Benchmark for Mg2Si (Fm-3m)

Volume: calculated: PET-MAD-S 1.6+D3(BJ) (machine-learned potential) 20.76 Å³/atom; revPBE 21.94 Å³/atom; TM 20.7 Å³/atom; PW91 21.43 Å³/atom; GGA-PBEsol 21.08 Å³/atom; r²SCAN 21.12 Å³/atom; DFT-LDA 20.44 Å³/atom; r2SCAN, at 300 K with vibrations 21.54 Å³/atom; PBE+D3(BJ) 20.53 Å³/atom; PBE0 21.15 Å³/atom; GGA-PBE 21.45 Å³/atom; revPBE+D3 20.17 Å³/atom; HSE 21.16 Å³/atom; PBEsol, at 300 K with vibrations, on the crystal relaxed again in that 21.43 Å³/atom | experiment: 21.22 Å³/atom (diffraction); 21.34 Å³/atom (diffraction)
Highest zone-center phonon (calculated without LO-TO splitting): calculated: B3LYP 264 cm⁻¹; GGA-PBE 272.8 cm⁻¹; r2SCAN, harmonic 285 cm⁻¹; vdW-DF-cx 277 cm⁻¹; PET-OMat, harmonic, on a structure that the potential relaxed and DFT didn't 276 cm⁻¹; revPBE+D3 308 cm⁻¹; HSE 282.3 cm⁻¹; DFT-LDA 288.1 cm⁻¹; PBE0 283 cm⁻¹; TPSS 274.7 cm⁻¹; GGA-PBEsol 281.9 cm⁻¹; r²SCAN 286.2 cm⁻¹; r2SCAN+D3 294 cm⁻¹; vdW-DF-C09 285.9 cm⁻¹ | experiment: 267 cm⁻¹ (at 300 K)
Shear modulus: calculated: DFT-LDA 48.6 GPa; AM05 46.6 GPa; LAK 55.3 GPa; BEEF-vdW 47.7 GPa; revTPSS 46.7 GPa; rev-vdW-DF2 45.9 GPa; revPBE 44.3 GPa; GGA-PBEsol 46.33 GPa; PBE0 50.6 GPa; PET-MAD-S 1.6 (machine-learned potential) 49.34 GPa; OFR2 49.7 GPa; BLYP 43.8 GPa; HSE 49.9 GPa; r²SCAN 51.1 GPa | experiment: 47.6 GPa (single crystal, isotropic average of measured single-crystal elastic constants)